Fe (space group Fm-3m), +1% uniaxial strain along [111] / PBEsol+DMFT / theoretical band-gap energy: 0.00 eV [lab value: unstrained Fe (phase not stated): band gap = 0 eV (a metal, no gap)]
SOI2 (space group P21/m, #11) / GW (G0W0@HSE06) / theoretical band-gap energy: 2.39 eV
BaIrPb (space group P4/nmm, #129), pressure: 6 GPa / PBEsol / theoretical band-gap energy: 0.00 eV
HfSn2S5Se (space group Cm, #8), pressure: 1.5 GPa / HSE06 / theoretical band-gap energy: 1.31 eV
Ba4Ni (space group Fdd2, #43), (001) biaxial strain, ε = +1% / WC / theoretical band-gap energy: 0.00 eV
Ca3TaO6 (space group C2/m, #12), (100) biaxial strain, ε = +4.5% / MS-PBEl / theoretical band-gap energy: 0.00 eV
ScHfPt4Si2 (space group Amm2) / r2SCAN+rVV10 / theoretical band-gap energy: 0.00 eV
P2S3O2 (space group C2/c, #15) / LDA / theoretical band-gap energy: 0.00 eV
ordered ZnSn0.5Ge0.5O3 (space group R3, #146) / vdW-DF / theoretical band-gap energy: 0.83 eV
WMo2Se6 (space group P-6m2) / r2SCAN+rVV10 / theoretical band-gap energy: 1.06 eV
Ag2HgGeTe4 (space group Pmn21, #31) / HSE06 / theoretical band-gap energy: 0.32 eV
Ba6ZrO8 (space group Fm-3m, #225) / LDA (VWN) / theoretical band-gap energy: 2.60 eV
Rb5CuBiAs (space group R3m, #160) / HSE06 / theoretical band-gap energy: 0.84 eV
cubic Bi2Sn2O7, (110) biaxial strain, ε = +2% / DD-r2SCANH / theoretical band-gap energy: 4.19 eV [lab value: unstrained Bi2Sn2O7 (phase not stated): optical gap = 2.75 eV (Tauc plot, hydrothermal powder, UV-vis diffuse reflectance)]
Pb3Zn4Te7 (space group Cm, #8) / BEEF-vdW / theoretical band-gap energy: 0.94 eV
WIrCo2 (space group Cmcm, #63), +1.6% biaxial strain in (010), no Poisson relaxation / PBEsol / theoretical band-gap energy: 0.00 eV
MgVF6 (space group C2/m, #12), (100) biaxial strain, ε = +1% / HSE06 / theoretical band-gap energy: 3.06 eV
Ag6Ge2O7 (space group P21, #4) / HSE06 / theoretical band-gap energy: 1.21 eV
cubic KTaO3, (110) biaxial strain, ε = +1% / DD-PBE0 / theoretical band-gap energy: 3.56 eV [lab value: unstrained KTaO3 (Pm-3m): band gap = 3.5 eV (powder, diffuse reflectance)]
ordered Ba2.5Sr0.5LaIn4 (space group I4/mmm, #139), (100) biaxial strain, ε = +1% / HSE06 / theoretical band-gap energy: 0.00 eV
VPtGa (space group Cmcm, #63), -1.5% uniaxial deformation along [010] / HSE06 / theoretical band-gap energy: 0.00 eV
Ni2Cu2InSb (space group P-6m2) / HSE06 / theoretical band-gap energy: 0.00 eV
ilmenite-type ZnSiO3 (space group R-3) / HSE06 / theoretical band-gap energy: 5.89 eV
Na4C4P3N (space group Fmm2), C2 order / HSE06 / theoretical band-gap energy: 3.73 eV